First-principles data

We ran HISS+SOC on the (100) surface of CaBiO2I (I4mm) (8.0 Å film) and found that its computed smallest valence-to-conduction band gap at the same k-point is 2.968 eV.

When a sheet of hexagonal BiSeBr (bismuth selenobromide) (#186) (2 layers) is calculated with r2SCAN-L, the computed smallest valence-to-conduction band gap at the same k-point is 1.674 eV. Experimentally, BiSeBr (Pnma) has a smallest direct gap of 1.54 eV (film, room-temperature photoluminescence peak).

When the (11-20) surface of Mg2Zn3SSe4 (R3m) (8.0 Å film) is calculated with HISS, the computed smallest valence-to-conduction band gap at the same k-point is 3.730 eV.

When monoclinic Al3B2P4As (#8) is calculated with HSE, the computed smallest valence-to-conduction band gap at the same k-point is 1.390 eV.

We ran HSE on a (010) slab of monoclinic Zn2CdO3 (#9) (10.1 Å film) and found that its computed smallest valence-to-conduction band gap at the same k-point is 2.107 eV.

We ran HISS+SOC on a sheet of trigonal HfAg2Cl6 (#162) (1 layer) and found that its computed smallest valence-to-conduction band gap at the same k-point is 4.994 eV.

When a (10-10) slab of hexagonal SrTe (strontium telluride) (#194) (15.9 Å film) is calculated with HISS+SOC, the computed smallest valence-to-conduction band gap at the same k-point is 2.647 eV. Experimentally, bulk SrTe (Fm-3m) has a smallest direct gap of 3.6 eV (optical spectroscopy).

When the (010) surface of RbNbS3 (Cmc21) (6.1 Å film) is calculated with HSEsol, the computed smallest valence-to-conduction band gap at the same k-point is 0.854 eV.

When a (010) slab of orthorhombic CdK2O2 (#60) (6.1 Å film) is calculated with HISS (remark: doubtful: the cells may differ in a second way, such as a distortion that only some of them made, so their differences needn't come from the stated change), the computed smallest valence-to-conduction band gap at the same k-point is 2.073 eV.

When a sheet of ZrSnS4 (Pmc21) (1 layer) is calculated with LAK, the computed smallest valence-to-conduction band gap at the same k-point is 1.651 eV.

When a (110) slab of orthorhombic CsO (cesium peroxide) (#64) (8.0 Å film) is calculated with MS1, the computed smallest valence-to-conduction band gap at the same k-point is 1.143 eV.

When a (110) slab of monoclinic HfIn2Cl2Br4 (#12) (11.7 Å film) is calculated with HSE, the computed smallest valence-to-conduction band gap at the same k-point is 3.661 eV.

When a (100) slab of tetragonal Cd4MgO5 (#82) (7.8 Å film) is calculated with mTASK, the computed smallest valence-to-conduction band gap at the same k-point is 1.064 eV.

We ran r²SCAN on a (11-20) slab of trigonal Zn3MgS3Se (#156) (3.9 Å film) and found that its computed smallest valence-to-conduction band gap at the same k-point is 3.541 eV.

When a (110) slab of orthorhombic InBi3Te6 (#36) (9.6 Å film) is calculated with revTPSS, the computed smallest valence-to-conduction band gap at the same k-point is 1.076 eV.

When monoclinic Al2GaInO6 (#15) is calculated with r²SCAN, the computed smallest valence-to-conduction band gap at the same k-point is 2.483 eV.